TiCs2OF4 [P4mm, no. 99]
functional: r2SCAN+rVV10
theoretical Eg: 4.59 eV

RuLa2Li [Fm-3m, no. 225]
functional: DFT-r2SCAN
theoretical Eg: 0.00 eV

cubic Na3PSe4 [I-43m]
functional: DFT-r2SCAN
E_hull (compound itself excluded from the hull): -21 meV/atom

SbTe2 [P-3m1, no. 164]
functional: vdW-DF3-opt2
crystal density: 6.59 g/cm3
E_hull (compound itself excluded from the hull): 57 meV/atom
electronic DOS g(EF): 0.71 per eV per atom

Rh2CaB2 [Fddd, no. 70]
functional: DFT-r2SCAN
magnetic moment per atom: 0.00 Bohr magnetons per atom

Pt4Ir5B [R3m, no. 160]
functional: DFT (LDA)
absorption length at 30.4 nm (TDDFT): 11.3 nm
absorption length at 58.4 nm (TDDFT): 3.8 nm
reflectance at a wavelength of 30.4 nm from time-dependent density functional theory: 2.87 %
reflectance at a wavelength of 58.4 nm from time-dependent density functional theory: 31.1 %

NaSbO3 [Fd-3m]
functional: DFT-r2SCAN
clamped-ion dielectric permittivity ε(∞): 3.19
lowest optic-mode frequency ω_opt,min: 118 cm^-1
highest Γ-point phonon frequency including LO–TO splitting: 823 cm^-1
frequency ω for in-phase motion of sodium and its periodic copies: 154 cm^-1

Be4Cu3Ni [Im-3m, no. 229]
functional: DFT-r2SCAN
solar-weighted absorptance of a planar surface: 19 %
plasmonic quality factor −ε1/ε2 at 800 nm: 3.90
800 nm reflectivity: 91 %
visible light transmittance of a film 10 nm thick: 43 %

In2BF5 [Pnnm, no. 58]
functional: r2SCAN with independent particles and HSE06's gap
IPA optical dielectric constant: 3.31
Abbe number: 13.0
variation of the optical absorption onset with polarisation: 0.10 eV
optical absorption coefficient α at 589 nm: 0.00 per μm

K3Be2F7 [P-421m], no spin
functional: r2SCAN+rVV10
E_form: -3.32 eV per atom

CaHgSn2O6 [Pmc21], temperature: 300
functional: Boltzmann equation in PET-MAD, on a structure that the potential relaxed and DFT didn't
ratio of coherences' conductivity κC to total lattice thermal conductivity at room temperature (Boltzmann equation, machine-learned force field): 15 %
relative contribution of four-phonon processes to the scattering of heat-carrying modes at room temperature, from the Boltzmann transport equation with a machine-learned potential: 10 %
cutoff MFP giving half of the total lattice thermal conductivity at room temperature by the BTE with a machine-learned force field: 9.2 nm

Au2LaSi2 [I4/mmm, no. 139]
functional: DFT-r2SCAN
V/N: 20.2 A^3/atom
experiment: volume = 19.15 Å³/atom (diffraction)